optB88-vdW predicts that TiNiGeSi (space group Pmn21) has a density of states within about 0.2 eV of the Fermi level of 0.432 states/eV per atom.
SevenNet-0 (machine-learned potential) predicts that cubic perovskite SrHfO3 (+0.8% uniaxial strain parallel to [110]) has a volume of 14.3 Å³/atom.
As measured, HfMo2 (Fd-3m) has a volume of 17.90 Å³/atom (diffraction). MACE-MPA-0 (machine-learned potential) predicts that HfMo2 (space group Fd-3m, #227) has a volume of 17.9 Å³/atom.
Measurements on MoTe2 (P63/mmc) at ambient pressure find a volume of 24.96 Å³/atom (diffraction). rev-vdW-DF2 gives 1T-MoTe2 (space group P-3m1, #164) (pressure: 1 GPa) a volume of 25.0 Å³/atom.
SevenNet-0 (machine-learned potential) gives RuCoPtCu (space group P4mm, #99) a volume of 12.9 Å³/atom.
WC predicts that simple cubic Sn (remark: doubtful) has a mean Fermi velocity of 13.30 10⁵ m/s.
GGA-PBEsol gives TiMoN2O2 (space group C2/m, #12) a volume of 12.4 Å³/atom.
GGA-PBE predicts that YGaO3 (space group C2/m, #12) has a mean electron mass of 0.39 m_e.
r²SCAN predicts that a two-dimensional (2D) nanosheet of TiSTe (uniaxial strain of +2% parallel to the shortest primitive vector) has a mean distance to the nearest neighbour of 2.531 Å, a height between the outermost atoms of 3.040 Å, a shortest distance from S to its first shell of neighbours of 2.400 Å, a longest distance from S to its first shell of neighbours of 2.415 Å and a transverse strain in the plane of -0.492 %.
Experimentally, GaN (P63mc) has a volume of 11.52 Å³/atom (diffraction). PET-OMAD-S (machine-learned potential) gives rock salt GaN (space group Fm-3m, #225) a volume of 9.4 Å³/atom.
GGA-PBEsol gives Ga4PAsSb2 (space group Cm) a lattice constant a of 13.63 Å, a lattice constant b of 4.128 Å, a lattice constant c of 7.143 Å, a density of 5.272 g/cm³, a mean distance to the nearest neighbour of 2.461 Å and a β of the conventional cell of 100.1 °.
PBE+D3(BJ) gives ZnSn3O4 (space group I4mm, #107) (+2% uniaxial strain parallel to [001]) a lattice constant a of 5.436 Å, a lattice constant c of 9.397 Å, a density of 5.806 g/cm³, a mean distance to the nearest neighbour of 2.101 Å, a shortest distance from Zn to its first shell of neighbours of 2.020 Å and a longest distance from Zn to its first shell of neighbours of 2.020 Å.
optB88-vdW predicts that CrTiNbN3 (space group P3m1, #156) (biaxial ε_∥ = -1%, (0001) plane) has a density of states within about 0.2 eV of the Fermi level of 0.389 states/eV per atom, a spin polarisation near the Fermi level of -11.15 % and a largest spin moment on one atom of 2.182 μB.
GGA-PBE gives NaSbTe2 (space group P4/mmm, #123) (remark: doubtful: it includes the strain energy of another functional's geometry) an energy relative to the P3m1 structure of -6.10 meV/atom.
LAK gives K5PS4Cl2 (space group Amm2, #38) (in the Ag5PS4Cl2 lattice) a hole mass (harmonic mean over directions) of 1.757 m_e.
As measured, unstrained BeO (P63mc) has an electronic permittivity of 2.9 (square of refractive index). r²SCAN predicts that β-BeO (biaxial ε_∥ = -1%, (001) plane) has a lowest optical phonon at the zone centre (negative if imaginary) of 182.6 cm⁻¹ and a mean electronic relative permittivity of 2.879.
PET-OMAD-S (machine-learned potential) gives Ta2NbWCo12 (space group I4/mmm, #139) (biaxial ε_∥ = -0.8%, (001) plane) an energy relative to the unstrained cell of 1.705 meV/atom and a mean in-plane stress, positive in tension of -3.016 GPa.
PET-MAD-S 1.6 (machine-learned potential) gives rock-salt SrS (space group Fm-3m) (+2% uniaxial strain along [001]) a lowest optical phonon at the zone centre (negative if imaginary) of 160.6 cm⁻¹.
GGA-PBEsol gives polar orthorhombic ZrO2 (remark: doubtful) a mean electron mass of 1.78 m_e.
GGA-PBEsol gives ZnGeAs2 (space group R3m, #160) (remark: doubtful: it includes the strain energy of another functional's geometry) an energy relative to the I-42d structure of 59.32 meV/atom.
PET-MAD-S 1.6+D3(BJ) (machine-learned potential) gives 4H-GeC (space group P6_3mc, #186) (starting from P63mc structure 2) a shear modulus (Hill average) of 150.3 GPa, a Young's modulus (Hill average) of 354.4 GPa, an energy relative to the P3m1 structure of 2.54 meV/atom, a Poisson's ratio (Hill average) of 0.179, a Vickers hardness (empirical estimate) of 22.69 GPa and a longitudinal speed of sound in a polycrystal of 8.036 km/s.
GGA-PBEsol predicts that Si2GeO6 (space group C222, #21) (biaxial ε_∥ = -1%, (100) plane) has a lattice constant a of 5.194 Å, a lattice constant b of 8.954 Å, a lattice constant c of 5.610 Å, a density of 2.861 g/cm³, a mean distance to the nearest neighbour of 1.628 Å and a shortest distance from Ge to its first shell of neighbours of 1.730 Å.
GGA-PBEsol predicts that ordered In0.25Al0.75N (space group Cm, #8) (-1.5% uniaxial strain parallel to [010]) has a calculated band gap of 2.14 eV.
GGA-PBEsol gives a two-dimensional (2D) nanosheet of ordered Hf0.5Zr0.5S2 (uniaxially strained by +2.4% along a shortest lattice vector, transverse dimensions unchanged) an electron affinity of 5.27 eV.
r2SCAN+rVV10 predicts that Pb5C4Ge (space group R3m, #160) has a density of 9.260 g/cm³, a mean distance to the nearest neighbour of 2.333 Å, a lattice constant a of 3.831 Å, a lattice constant c of 48.95 Å and a mean distance from the Pb site to its first shell of neighbours of 2.320 Å.
PBE+D3(BJ) predicts that VPt2Se6 (space group P-3m1) has a density of states within about 0.2 eV of the Fermi level of 0.408 states/eV per atom, a spin polarisation near the Fermi level of 66.34 % and a largest spin moment on one atom of 1.496 μB.
GGA-PBEsol gives IrCu (space group P4/mmm) a bulk modulus of 260 GPa.
GW (G0W0 from PBE) gives ScGaAl2O6 (space group R3, #146) a calculated band gap of 6.23 eV.
PW91 predicts that HfZrCu (space group I4mm) has a density of states within about 0.2 eV of the Fermi level of 0.538 states/eV per atom and a mean Fermi velocity of 4.089 10⁵ m/s.
PW91 gives Hf2ZrTiO8 (space group I-42m) a calculated smallest direct gap of 3.476 eV.
rSCAN predicts that Ca2PbP2 (space group P-4m2) has a hole mass (harmonic mean over directions) of 0.400 m_e.
optB88-vdW gives 1T'-TaTe2 (space group C2/m, #12) a density of states within about 0.4 eV of the Fermi level of 0.451 states/eV per atom.